How well do first-principles methods describe hcp Tb?

C44. Calculations give 19.7 GPa with vdW-DF2, 21.9 GPa with GGA-PBEsol, 23.1 GPa with RPBE, 22 GPa with vdW-DF-cx, 21.3 GPa with optB88-vdW, 22.8 GPa with revPBE, 22.6 GPa with GGA-PBE, 19.3 GPa with BLYP, 22.1 GPa with rVV10, 23.3 GPa with MS2, 25.7 GPa with r²SCAN+rVV10, 25 GPa with r2SCAN meta-GGA, 21.7 GPa with vdW-DF3-opt2 and 20.9 GPa with DFT-LDA. In the lab it is 21.8 GPa (single crystal).

Longitudinal speed of sound. Calculations give 3.07 km/s with r2SCAN meta-GGA. Measurements give 2.9 km/s, 2920 m/s, or 2.92 km/s (hcp) and 2.94 km/s.

Lattice constant a. Calculations give 3.553 Å with vdW-DF-cx, 3.569 Å with revPBE+D3, 3.562 Å with HSE06+D3, 3.679 Å with revPBE, 3.568 Å with AM05, 3.625 Å with r2SCAN meta-GGA, 3.678 Å with vdW-DF2, 3.469 Å with GGA-PBEsol, 3.476 Å with DFT-LDA, 3.672 Å with B3LYP, 3.572 Å with MS2, 3.633 Å with GGA-PBE, 3.652 Å with HSE06 hybrid DFT and 3.57 Å with PBE+D3. Experiment gives 3.606 Å (hcp, 298 K), 3.604 Å (hexagonal), 3.6 Å (293 K) and 3.61 Å (hexagonal).

Bulk modulus. Calculations give 42.3 GPa with optB88-vdW, 43.4 GPa with r²SCAN0, 41.5 GPa with LAK, 40.7 GPa with r2SCAN meta-GGA, 41.2 GPa with r²SCAN+rVV10, 42.1 GPa with optB86b-vdW, 45.5 GPa with DFT-LDA, 40.9 GPa with PBE+D3, 41.8 GPa with GGA-PBEsol, 32.9 GPa with PET-OMat, Reuss's bound at 300 K, on a structure that the potential relaxed and DFT didn't, 38.5 GPa with GGA-PBE, 36.8 GPa with revPBE, 40.6 GPa with AM05 and 41.9 GPa with rev-vdW-DF2. Measurements give 38.7 GPa (α, 298 K), 39.9 GPa (298 K, isothermal) and 39 GPa (polycrystal, 298 K).

C13. Calculations give 24.7 GPa with BLYP, 23.5 GPa with PBE+D3, 23.1 GPa with AM05, 25 GPa with optB86b-vdW, 25 GPa with rev-vdW-DF2, 20.1 GPa with r2SCAN meta-GGA, 21.4 GPa with RPBE, 23.8 GPa with GGA-PBE, 25.6 GPa with rVV10, 25 GPa with GGA-PBEsol, 32.3 GPa with DFT-LDA, 25.2 GPa with BEEF-vdW, 18.7 GPa with LAK and 25.6 GPa with vdW-DF3-opt2. Measurements give 21.79 GPa (α, close-packed hexagonal, single crystal, 300 K) and 22.4 GPa (295 K, measured values compiled by Hearmon).

Debye temperature. Calculations give 187 K with r2SCAN meta-GGA. In the lab it is 177 K (low-temperature limit (0 K)).